Simulation summary

## Y2ScAlO6 (space group C2/m)
DFT-PBEsol results
average volume per atom: 11.2 Å3/atom

## Cd₄MgHgSe₅Te (space group #8)
DFT-HSE06 results
remark: without LO-TO splitting
highest-frequency Γ mode without LO–TO splitting: 281 cm^-1

## TiVBr6 (space group P-31m)
r2SCAN+D3(BJ) results
computed band gap: 0.58 eV

## ScCo2In (space group Cmmm)
DFT-r2SCAN results
average volume per atom: 14.6 Å3/atom

## CGe₂Si₂ (space group #44)
DFT-r2SCAN results
average volume per atom: 16.8 Å3/atom

## Sr₃STe₂ (space group #139)
PET-MAD-S 1.6 (machine-learned potential) results
isotropic shear modulus μ (Hill approximation): 24.94 GPa
Young's modulus (Voigt–Reuss–Hill average): 61.53 GPa
stiffness matrix element C11: 69.89 GPa
stiffness matrix element C12: 31.08 GPa
stiffness matrix element C13: 13.21 GPa
stiffness matrix element C33: 91.84 GPa

## discandium carbide (Sc₂C) (space group #166)
DFT-PBEsol results
remark: without LO-TO splitting
highest-frequency Γ mode without LO–TO splitting: 473 cm^-1

## CaScGe₂ (space group #38)
MS-B86bl results
density of electronic states g(E) within roughly 0.2 eV on either side of the Fermi level: 0.559 states/eV per atom
average vF: 3.881 10⁵ m/s

## BaZn2GeSi (space group I4mm)
DFT-r2SCAN results
frequency of the lowest Γ-point optical mode (negative values denote imaginary frequencies): 60.95 cm^-1

## CaNb2O6 (space group C2/m), on the lattice of SrNb2O6
MGGAC results
computed direct band gap: 4.334 eV

## Rb₅CuO₂Te (space group #123)
LAK results
remark: doubtful: it includes the strain energy of another functional's geometry
heat of formation: -1.24 eV atom⁻¹

## KNbS₃ (space group #148)
DFT-r2SCAN results
density: 2.945 g cm⁻³
average distance from each atom to its closest neighbor: 2.532 angstrom
cell parameter a: 6.602 angstrom
lattice parameter c: 20.45 angstrom
average nearest-neighbor distance at the 2-coordinate S site: 2.463 angstrom

## CaBi₂ZrO₆ (space group #146)
DFT-PBEsol results
average electron effective mass: 1.05 mₑ

## Mo₈CrW (space group #2)
DFT-r2SCAN results
density: 10.90 g cm⁻³
average distance from each atom to its closest neighbor: 2.686 angstrom
cell parameter a: 5.180 angstrom
unit-cell edge length b: 5.183 angstrom
lattice parameter c: 6.260 angstrom
average bond length from Cr to its 8 closest atoms: 2.691 angstrom

## cuprous oxide (Cu₂O) (space group #63)
BEEF-vdW results
average volume per atom: 14.5 Å3/atom
measured: Cu2O (Pn-3m): volume 12.97 Å³/atom (diffraction)

## Li2AlGaI8 (space group C2)
DFT-r2SCAN results
average bond length from Ga to its 4 closest atoms: 2.572 angstrom
average bond length from Al to its 4 closest atoms: 2.557 angstrom

## GaAlN2 (space group R3m)
DFT-PBEsol results
frequency of the lowest Γ-point optical mode (negative values denote imaginary frequencies): 112.9 cm^-1

## Li₂TlGaTe₄ (space group #82)
r2SCAN+D4 results
remark: doubtful
average electron effective mass: 0.49 mₑ

## TaCuSn (space group #194)
HISS results
average volume per atom: 16.7 Å3/atom

## Ca₂HgGe (space group #225)
DFT-r2SCAN results
average volume per atom: 25.2 Å3/atom

## ordered Ta₀.₅Nb₀.₅Ru₃ (space group #123)
PET-OMAD-S (machine-learned potential) results
remark: without LO-TO splitting
highest-frequency Γ mode without LO–TO splitting: 217 cm^-1

## In₆P₅As (space group #115)
PET-OMAD-S (machine-learned potential) results
isotropic shear modulus μ (Hill approximation): 30.36 GPa
Young's modulus (Voigt–Reuss–Hill average): 78.46 GPa
stiffness matrix element C11: 110.4 GPa
stiffness matrix element C12: 29.06 GPa
stiffness matrix element C13: 49.81 GPa
stiffness matrix element C33: 87.99 GPa

## Y₂NBi (space group #129)
DFT-r2SCAN results
average volume per atom: 23.4 Å3/atom

## CaBeSi₂N₄ (space group #82)
PBEsol+U results
hole eff. mass (directional harmonic avg.): 4.048 mₑ